Simulation summary

Q: What does PET-MAD-S 1.6+D3(BJ) (machine-learned potential) give for PbMg2I6 in R3m (-2.4% uniaxial strain along [0001])?
A: The cell volume per atom is 35.8 Å^3/atom.

Q: What does GFN1-xTB (tight binding) give for AlB5N6 in P-62m (+3% biaxial strain in the (0001) plane)?
A: The cell volume per atom is 10.8 Å^3/atom.

Task: estimate the PET-MAD-S 1.6 (machine-learned potential) result for Cu3Se2 in Cmm2 (-3.6% biaxial strain in the (001) plane).
Answer: cell volume per atom 16.9 Å^3/atom
Experiment gives unstrained Cu3Se2 (P-421m) a volume of 17.54 Å³/atom (diffraction).

Q: What does MACE-MPA-0 (machine-learned potential) give for copper zinc tin selenide in I-42m (under an applied pressure of 4 GPa)?
A: The cell volume per atom is 22.5 Å^3/atom.
Measurements on Cu2ZnSnSe4 (I-42m) at ambient pressure find a volume of 22.93 Å³/atom (diffraction).

Q: What does PET-OMAD-S (machine-learned potential) give for B2 RuTi in Pm-3m?
A: The cell volume per atom is 14.1 Å^3/atom.
As measured, RuTi (Pm-3m) has a volume of 14.47 Å³/atom (diffraction).

Task: estimate the rigid-ion Morse (force field) result for Mg2TiZrO6 in R3.
Answer: cell volume per atom 11.2 Å^3/atom

Q: What does PBE give for Al4N3P in Pm ((001) biaxial strain, ε = +1%)?
A: The cell volume per atom is 12.9 Å^3/atom.

Q: What does SevenNet-0 (machine-learned potential) give for TaSi4Ge5 in I-4m2?
A: The cell volume per atom is 22.3 Å^3/atom.

Q: What does r²SCAN give for Fe3Co2Ni in P4/mmm?
A: The cell volume per atom is 11.4 Å^3/atom.

Q: What does RPBE give for CuBiAsCl in R3m (at 1 GPa)?
A: The cell volume per atom is 30.1 Å^3/atom.

Q: What does MACE-MPA-0 (machine-learned potential) give for RuCuAl2 in Cmme (-1.2% uniaxial strain along [100])?
A: The cell volume per atom is 13.4 Å^3/atom.

Q: What does Stillinger-Weber (force field) give for Zn5S2Se2Te in I-4m2 (+2% uniaxial strain parallel to [001])?
A: The cell volume per atom is 23.0 Å^3/atom.

Task: estimate the MACE-MPA-0 (machine-learned potential) result for hexagonal trilithium antimonide (under an applied pressure of 4.5 GPa).
Answer: cell volume per atom 17.4 Å^3/atom
Experiment gives Li3Sb (P63/mmc) at ambient pressure a volume of 19.88 Å³/atom (diffraction).

Task: estimate the GFN1-xTB (tight binding) result for vanadium(III) nitride in P4/nmm (remark: doubtful).
Answer: cell volume per atom 8.3 Å^3/atom
As measured, VN (Fm-3m) has a volume of 8.79 Å³/atom (diffraction).

Task: estimate the PBE result for Pb4S2SeTe in Cmmm.
Answer: cell volume per atom 30.4 Å^3/atom

Task: estimate the PBEsol result for B1 calcium monoselenide.
Answer: cell volume per atom 25.4 Å^3/atom